Calculated properties

HSE06 hybrid DFT predicts that Ba2MnTiO6 in R3m has a theoretical band gap of 3.64 eV.
r2SCAN+rVV10 predicts that Al17O21N3 in Cm has a theoretical band gap of 4.87 eV.
In experiments on Bi2O3 (phase not stated), the band gap is 2.8 eV (n-type). r2SCAN+rVV10 predicts that Bi2O3 in Pnma has a theoretical band gap of 2.36 eV.
HSE06 hybrid DFT gives Hf5O9S in P21/c a theoretical band gap of 2.15 eV.
HSE06 hybrid DFT predicts that Be2GeSiBN5 in C2 has a theoretical band gap of 4.59 eV.
HSE06 hybrid DFT gives ordered HgTe0.5Se0.5 in Pmn21 a theoretical band gap of 1.08 eV.
Experimentally, Gd2Ti2O5S2 (I4/mmm) has a band gap of 1.88 eV (powder, diffuse reflectance edge). HSE06 hybrid DFT predicts that Ruddlesden–Popper Gd2Ti2O5S2 has a theoretical band gap of 1.97 eV.
HSE06 hybrid DFT predicts that Zn6In5GaAs6Te6 in P1 has a theoretical band gap of 1.29 eV.
r2SCAN meta-GGA gives Y2FeTiO6 in P21/c a theoretical band gap of 0.76 eV.
In experiments on ZnGeP2 (I-42d), the band gap is 2.2 eV. evGW0 gives chalcopyrite-type ZnGeP2 a theoretical band gap of 2.13 eV.
HSE06 hybrid DFT predicts that Ta3SbSe3 in P63/m has a theoretical band gap of 0.00 eV.
HSE06 hybrid DFT predicts that Ca4Al6O12(O2) in Fmm2 has a theoretical band gap of 4.97 eV.
r2SCAN+U predicts that Mn3In3TiSbO12 in R3 has a theoretical band gap of 1.41 eV.
G0W0 with spin-orbit coupling predicts that Hg3AsSCl in P3m1 has a theoretical band gap of 3.03 eV.
HSE06 hybrid DFT predicts that LaBiO3 in Pnma has a theoretical band gap of 2.31 eV.
Experimentally, CuS2 (Pa-3) has a band gap of 0 eV (a metal, no gap). r2SCAN+rVV10 gives CuS2 in P-421m a theoretical band gap of 0.00 eV.
DD-r2SCANH with spin-orbit coupling predicts that ordered Mg0.75Cd0.25Se in P-43m has a theoretical band gap of 3.69 eV.
GW (G0W0 from r2SCAN) predicts that Cd2Sb3I in C2/c (start: r²SCAN) has a theoretical band gap of 1.44 eV.
DD-RSH-CAM with spin-orbit coupling gives LuSn2NbO6 in R3 a theoretical band gap of 3.26 eV.
r2SCAN+rVV10 predicts that CuPSe2 in P21/c has a theoretical band gap of 0.68 eV.
HSE06 with spin-orbit coupling gives Be2GeSiP4 in I-42m a theoretical band gap of 1.23 eV.
In the lab, PbS (Fm-3m) shows a band gap of 0.41 eV (powder, diffuse reflectance). DD-r2SCANH with spin-orbit coupling gives PbS in C2/c a theoretical band gap of 1.48 eV.
PBE0 predicts that Lu7YInAl7O24 in P-1 has a theoretical band gap of 7.73 eV.
r2SCAN+rVV10 predicts that ordered Mg0.75Zn0.25Te in I-42m has a theoretical band gap of 2.65 eV.